Task: estimate the PW91 result for KCu4As2 [R-3m] (+3% biaxial strain in the (0001) plane, other dimensions held).
Answer: DOS near E<sub>F</sub> (about ±0.2 eV) 0.336 states/eV per atom, ΔE vs. the undeformed cell 18.53 meV per atom and mean in-plane stress σ<sub>∥</sub> (positive = tensile) 4.958 GPa

Q: What does DFT (r2SCAN) give for L10 iron platinum [P4/mmm] (at 20 GPa)?
A: The DOS near E<sub>F</sub> (about ±0.2 eV) is 0.539 states/eV per atom, the Fermi velocity averaged over the Fermi surface is 6.052 10⁵ m/s, the spin polarization near the Fermi level is -45.55 % and the largest local magnetic moment (spin contribution) is 3.107 μB.
When FePt (P4/mmm) is measured, the ordered moment is 2.8 μB (for Fe, by neutron diffraction, on a bulk sample).

Task: estimate the vdW-DF-cx result for trigonal SnAuAg<sub>2</sub> [P3m1] (+1% biaxial strain in the (0001) plane) (remark: doubtful).
Answer: DOS near E<sub>F</sub> (about ±0.2 eV) 0.305 states/eV per atom

Q: What does DFT (PBEsol) give for rhombohedral Ni<sub>3</sub>CoSi<sub>4</sub> [R3]?
A: The DOS near E<sub>F</sub> (about ±0.2 eV) is 0.275 states/eV per atom.

Task: estimate the AM05 result for HgSiN2 [P3m1] (at 2.5 GPa) (remark: doubtful).
Answer: DOS near E<sub>F</sub> (about ±0.2 eV) 0.084 states/eV per atom

Task: estimate the DFT (PBEsol) result for Sr2TaSnO6 [P4/mmm] (remark: doubtful).
Answer: DOS near E<sub>F</sub> (about ±0.2 eV) 0.186 states/eV per atom

Q: What does DFT (PBEsol) give for rhombohedral TiBiO<sub>3</sub> [R3m]?
A: The DOS near E<sub>F</sub> (about ±0.2 eV) is 0.585 states/eV per atom.

Task: estimate the DFT (PBE) result for tetragonal PtSr<sub>2</sub>O<sub>2</sub>S<sub>2</sub> [I4/mmm].
Answer: DOS near E<sub>F</sub> (about ±0.2 eV) 0.589 states/eV per atom

Q: What does vdW-DF-cx give for orthorhombic Si<sub>2</sub>CGe [Pmn2<sub>1</sub>] (+1.2% shear strain between [001] and [010])?
A: The DOS near E<sub>F</sub> (about ±0.2 eV) is 0.126 states/eV per atom.

Q: What does DFT (r2SCAN) give for tetragonal Al<sub>2</sub>CuNi [P4/mmm] (+2% uniaxial strain along [001])?
A: The DOS near E<sub>F</sub> (about ±0.2 eV) is 0.213 states/eV per atom, the Fermi velocity averaged over the Fermi surface is 9.479 10⁵ m/s, the ΔE vs. the undeformed cell is 1.181 meV per atom and the axial stress under uniaxial loading (tensile positive) is 1.607 GPa.

Task: estimate the DFT (r2SCAN) result for tetragonal InCdTeSe [P4/mmm] (+4.5% uniaxial strain along [110]).
Answer: DOS near E<sub>F</sub> (about ±0.2 eV) 0.229 states/eV per atom and Fermi velocity averaged over the Fermi surface 10.70 10⁵ m/s

Task: estimate the DFT (PBEsol) result for tetragonal ordered ScVGe<sub>0.5</sub>Si<sub>0.5</sub> [P4mm].
Answer: DOS near E<sub>F</sub> (about ±0.2 eV) 0.999 states/eV per atom, spin polarization near the Fermi level 0.93 % and largest local magnetic moment (spin contribution) 0.121 μB

Q: What does DFT (PBEsol) give for Ag2CoPb [Fm-3m] (remark: not the ground state)?
A: The DOS near E<sub>F</sub> (about ±0.2 eV) is 1.328 states/eV per atom, the Fermi velocity averaged over the Fermi surface is 2.008 10⁵ m/s, the spin polarization near the Fermi level is -78.34 % and the largest local magnetic moment (spin contribution) is 1.644 μB.

Task: estimate the DFT (PBEsol) result for tetragonal PtAl<sub>2</sub> (platinum dialuminide) [I4/mmm] (on the lattice of CoAl2).
Answer: DOS near E<sub>F</sub> (about ±0.2 eV) 0.366 states/eV per atom, Fermi velocity averaged over the Fermi surface 6.131 10⁵ m/s, elastic constant C<sub>11</sub> 254.8 GPa, elastic constant C<sub>12</sub> 313.8 GPa, elastic constant C<sub>13</sub> 345.9 GPa and elastic constant C<sub>33</sub> 182.7 GPa

Task: estimate the PBE+rVV10L result for orthorhombic AlCuMn<sub>2</sub> [Pmmm] (+0.75% shear strain between [010] and [100]).
Answer: DOS near E<sub>F</sub> (about ±0.2 eV) 0.793 states/eV per atom, Fermi velocity averaged over the Fermi surface 3.188 10⁵ m/s, spin polarization near the Fermi level -35.27 % and largest local magnetic moment (spin contribution) 2.640 μB

Task: estimate the DFT (PBE) result for hcp nickel.
Answer: DOS near E<sub>F</sub> (about ±0.2 eV) 2.079 states/eV per atom, spin polarization near the Fermi level -83.31 %, Hill shear modulus 77.65 GPa, Young's modulus (Voigt–Reuss–Hill average) 205.8 GPa, largest local magnetic moment (spin contribution) 0.623 μB and energy relative to the face-centred cubic (fcc) structure 25.74 meV per atom
When Ni (Fm-3m) is measured, the shear modulus is 73 GPa (approximate, sample dependent) and the Young's modulus is 210 GPa (approximate). When Ni (fcc, Fm-3m) is measured, the ordered moment is 0.6 μB (for Ni, 0 K, neutron diffraction).

Q: What does WC give for Pt (platinum)?
A: The DOS near E<sub>F</sub> (about ±0.2 eV) is 1.836 states/eV per atom, the Fermi velocity averaged over the Fermi surface is 4.211 10⁵ m/s, the Hill shear modulus is 67.96 GPa, the Young's modulus (Voigt–Reuss–Hill average) is 188.4 GPa, the elastic constant C<sub>11</sub> is 341.8 GPa and the elastic constant C<sub>12</sub> is 243.0 GPa.
Experiment gives Pt (Fm-3m) a shear modulus of 62 GPa, a Young's modulus of 170 GPa (fcc, 293 K), a C11 of 347 GPa (fcc) and a C12 of 251 GPa (fcc).

Task: estimate the DFT (PBE) result for epsilon-FeSi-type nickel monosilicide.
Answer: DOS near E<sub>F</sub> (about ±0.2 eV) 0.342 states/eV per atom, Hill shear modulus 46.51 GPa, Young's modulus (Voigt–Reuss–Hill average) 128.4 GPa, elastic constant C<sub>11</sub> 215.9 GPa, elastic constant C<sub>12</sub> 161.4 GPa and elastic constant C<sub>44</sub> 66.55 GPa
Experimentally, NiSi (Pnma) has a Young's modulus of 132 GPa (average in polycrystalline thin film).

Q: What does DFT (r2SCAN) give for tetragonal TiNbSr<sub>2</sub>O<sub>6</sub> [P4/mmm] (at 16 GPa)?
A: The DOS near E<sub>F</sub> (about ±0.2 eV) is 0.175 states/eV per atom.

Task: estimate the DFT (PBEsol) result for Hf2TaNbN4 [P-6m2].
Answer: DOS near E<sub>F</sub> (about ±0.2 eV) 0.341 states/eV per atom

Q: What does DFT (PBE) give for cubic AlNi<sub>2</sub>Ge [Fm-3m]?
A: The DOS near E<sub>F</sub> (about ±0.2 eV) is 0.341 states/eV per atom and the Fermi velocity averaged over the Fermi surface is 7.148 10⁵ m/s.

Q: What does DFT (PBE) give for monoclinic Ni<sub>3</sub>PtGe<sub>2</sub>Si<sub>2</sub> [Pm] (+1% biaxial strain in the (100) plane)?
A: The DOS near E<sub>F</sub> (about ±0.2 eV) is 0.346 states/eV per atom, the ΔE vs. the undeformed cell is 1.709 meV per atom and the mean in-plane stress σ<sub>∥</sub> (positive = tensile) is 2.067 GPa.

Task: estimate the DFT (PBE) result for a sheet of FeCl2.
Answer: DOS near E<sub>F</sub> (about ±0.2 eV) 0.711 states/eV per atom, spin polarization near the Fermi level -100 % and largest local magnetic moment (spin contribution) 3.521 μB

Q: What does DFT (PBE) give for Nb3Sb [Pm-3n] (remark: doubtful)?
A: The DOS near E<sub>F</sub> (about ±0.2 eV) is 0.486 states/eV per atom.